First-principles data

We ran SevenNet-l3i5 (machine-learned potential) on Sc3Zn2Si4 in C2/m, No. 12 and found that its average volume per atom is 17 Å³/atom.

We ran Stillinger-Weber (force field) on HgCd6Te7 in I-4m2 and found that its average volume per atom is 34 Å³/atom.

We ran r2SCAN on ordered Zr0.75Ti0.25Se2 in Cmmm, No. 65 and found that its average volume per atom is 26 Å³/atom.

When HfRuGe in Pnma, No. 62 is calculated with AM05, the average volume per atom is 16 Å³/atom.

When ordered PbSi0.6Ge0.4 in Cm, No. 8 is calculated with PET-OMat-S (machine-learned potential), the average volume per atom is 31 Å³/atom.

We ran HSE06+D3 on Sb4As2TeS3 in Cm, No. 8 (+1.6% [010] uniaxial strain) and found that its average volume per atom is 26 Å³/atom.

When Ga4AlN2As3 in R3m, No. 160 (at 15 gigapascals) is calculated with PBEsol, the average volume per atom is 16 Å³/atom.

When rock-salt tin selenide is calculated with WC, the average volume per atom is 26 Å³/atom. In experiments on it, the volume is 27.27 Å³/atom (diffraction).

We ran HSE06 on Ni5GaP in P4/mmm, No. 123 and found that its average volume per atom is 11 Å³/atom.

We ran PBEsol+U on β2-Na2UF6 and found that its average volume per atom is 13 Å³/atom. In the lab, Na2UF6 (P3) shows a volume of 13.01 Å³/atom (diffraction).

When SnMoSe4 in Cm (at 2 GPa) is calculated with rev-vdW-DF2, the average volume per atom is 22 Å³/atom.

We ran HSE03 on Ni5Co2Sn in I4/mmm (at 5 GPa) (remark: doubtful) and found that its average volume per atom is 12 Å³/atom.

We ran MS0 on rhombohedral LaGaO3 in R-3c and found that its average volume per atom is 12 Å³/atom. Experimentally, it has a volume of 11.91 Å³/atom (diffraction).

We ran r²SCAN+rVV10 on PbC2O4 (lead oxalate) in C2/c, No. 15 (+1.6% isotropic strain within the (010) plane) and found that its average volume per atom is 13 Å³/atom.

We ran HSE06 on In2Al5P6As in R3m (+0.75% biaxial strain in the (11-20) plane) and found that its average volume per atom is 22 Å³/atom.

When CuAuBi2Te6 in Cm is calculated with CHGNet 0.3.0 (machine-learned potential) (remark: doubtful: it relaxed to a cell whose proportions differ from the given one's by over 8%), the average volume per atom is 33 Å³/atom.

We ran PBEsol on AuBe5-type UNi5 and found that its average volume per atom is 12 Å³/atom.

We ran PBEsol on Al3B2Sb5 in I-4m2, No. 119 (-3% isotropic strain within the (001) plane) and found that its average volume per atom is 24 Å³/atom.

We ran r2SCAN on BeHg4Te5 in I-4, No. 82 (+1.6% isotropic strain within the (001) plane) and found that its average volume per atom is 33 Å³/atom.

When Rb3KCa2Pb2 in Pm (+1% biaxial strain in the (100) plane) is calculated with PBEsol, the average volume per atom is 50 Å³/atom.

We ran MACE-MPA-0+D3(BJ) (machine-learned potential) on ordered Ga0.5In0.5N in P-3m1, No. 164 and found that its average volume per atom is 13 Å³/atom.

When Cs2RbTaS2Se2 in Fmm2 is calculated with PET-OMat-S (machine-learned potential), the average volume per atom is 40 Å³/atom.

When Si2H2Cl4 in P2_1/c, No. 14 is calculated with rVV10, the average volume per atom is 22 Å³/atom.

We ran AM05 on cubic Laves phase LaNi2 and found that its average volume per atom is 16 Å³/atom. As measured, LaNi2 (Fd-3m) has a volume of 16.56 Å³/atom (diffraction).